C5H5CuN4 (Pca21): theory against experiment

### Volume
| source | value | notes |
|---|---|---|
| r²SCAN+rVV10 | 10.12 Å³/atom | calculated |
| expt. | 10.84 Å³/atom | 298 K, diffraction |